{"formula": "MgCdZnO3", "sg": "Imm2", "case": "-1.5% uniaxial strain along [100]", "xc": "PBE", "cell volume per atom [Å³ per atom]": 13.7}
{"formula": "gallium indium oxide Ga3InO6", "sg": "R3, no. 146", "xc": "GFN1-xTB (tight binding)", "cell volume per atom [Å³ per atom]": 11.1}
{"formula": "V-Fe-Al compound VFe2Al", "sg": "Fm-3m, no. 225", "xc": "revPBE", "cell volume per atom [Å³ per atom]": 11.9}
{"formula": "gamma-Li3BN2", "xc": "PBE", "cell volume per atom [Å³ per atom]": 9.6, "observed": "Li3BN2 (P42/mnm): volume = 9.45 Å³/atom (diffraction)"}
{"formula": "SnGeSTe", "sg": "R3m, no. 160", "xc": "r2SCAN+rVV10", "cell volume per atom [Å³ per atom]": 26.1}
{"formula": "Ti-Au-Cu compound TiAuCu2", "sg": "P4/mmm, no. 123", "case": "-1% biaxial strain in the (001) plane", "xc": "PBEsol", "cell volume per atom [Å³ per atom]": 14.0}
{"formula": "famatinite Cu3SbS4", "sg": "I-42m", "case": "+1.5% biaxial strain in the (100) plane", "xc": "r²SCAN", "cell volume per atom [Å³ per atom]": 19.6, "observed": "unstrained Cu3SbS4 (I-42m): volume = 19.49 Å³/atom (diffraction)"}
{"formula": "copper bismuth telluride CuBiTe2", "sg": "R-3m, no. 166", "xc": "PET-OMAD-S (machine-learned potential)", "cell volume per atom [Å³ per atom]": 25.6}
{"formula": "Zn2STe", "sg": "P3m1", "xc": "PET-OMAD-S (machine-learned potential)", "cell volume per atom [Å³ per atom]": 23.5}
{"formula": "Ta2O5", "sg": "Pmmn", "case": "-1.5% biaxial strain in the (010) plane", "xc": "PBE", "cell volume per atom [Å³ per atom]": 13.9, "observed": "unstrained Ta2O5 (Pmmm): volume = 12.73 Å³/atom (diffraction)"}
{"formula": "Na2Bi2S3Se", "sg": "Imm2", "case": "-1.2% uniaxial strain along [010]", "xc": "PET-OMat-S (machine-learned potential)", "cell volume per atom [Å³ per atom]": 24.7}
{"formula": "SnSeTe", "sg": "P63mc, no. 186", "case": "at 1 GPa", "xc": "LDA", "cell volume per atom [Å³ per atom]": 26.2}
{"formula": "TaNbCN", "sg": "P3m1", "case": "+1.2% biaxial strain in the (0001) plane", "xc": "PET-OMAD-S (machine-learned potential)", "cell volume per atom [Å³ per atom]": 13.5}
{"formula": "SnGe2SiO8", "sg": "C2/m, no. 12", "xc": "MACE-MPA-0 (machine-learned potential)", "cell volume per atom [Å³ per atom]": 9.9}
{"formula": "Mn", "sg": "Im-3m, no. 229", "xc": "PBE", "remark": "not the ground state", "cell volume per atom [Å³ per atom]": 10.9, "observed": "Mn (I-43m): volume = 12.20 Å³/atom (diffraction)"}
{"formula": "tin lead silicide Sn2PbSi", "sg": "P3m1, no. 156", "case": "at 4.5 GPa", "xc": "PBE", "cell volume per atom [Å³ per atom]": 30.6}